RbZn4As3 (P4/mmm): calculated and measured properties

Lattice constant a. Calculations give 4.129 Å with DFT-PBEsol, 4.216 Å with DFT-PBE, 4.18 Å with DFT-HSE06 and 4.15 Å with DFT-r2SCAN. In the lab it is 4.171 Å (200 K, diffraction).

Lattice constant c. Calculations give 10.22 Å with DFT-PBEsol, 10.41 Å with DFT-r2SCAN, 10.47 Å with DFT-HSE06 and 10.49 Å with DFT-PBE. Measurements give 10.355 Å (200 K, diffraction).

Volume. Calculations give 22.42 Å³/atom with DFT-r2SCAN, 23.24 Å³/atom with optB88-vdW, 22.02 Å³/atom with TPSS, 20.55 Å³/atom with PBEsol+D3(BJ), 23.48 Å³/atom with MACE-MPA-0 (machine-learned potential), 22.89 Å³/atom with rev-vdW-DF2, 21.73 Å³/atom with PET-OMAD-S (machine-learned potential), 23.26 Å³/atom with DFT-PBE, 23.48 Å³/atom with PET-OMat-S (machine-learned potential), 20.74 Å³/atom with DFT (LDA), 21.81 Å³/atom with DFT-PBEsol, 21.53 Å³/atom with CHGNet 0.3.0+D3(BJ) (machine-learned potential), 22.88 Å³/atom with DFT-HSE06 and 21.9 Å³/atom with r²SCAN+rVV10. Experiment gives 22.52 Å³/atom (200 K, diffraction).

Band gap. Calculations give 0.00 eV with optB88-vdW, 0.69 eV with DFT-HSE06, 1.24 eV with PBE0, 0.00 eV with DFT-PBEsol, 0.00 eV with rev-vdW-DF2, 0.30 eV with DFT-r2SCAN, 0.00 eV with DFT-PBE, 0.00 eV with PW91, 0.00 eV with PBEsol+D3(BJ), 0.00 eV with DFT (LDA), 0.31 eV with r²SCAN+rVV10, 0.17 eV with SCAN, 0.00 eV with revPBE+D3(BJ) and 0.77 eV with B1WC. Experiment gives 0.58 eV (polycrystal, Arrhenius fit of intrinsic resistivity above 595 K).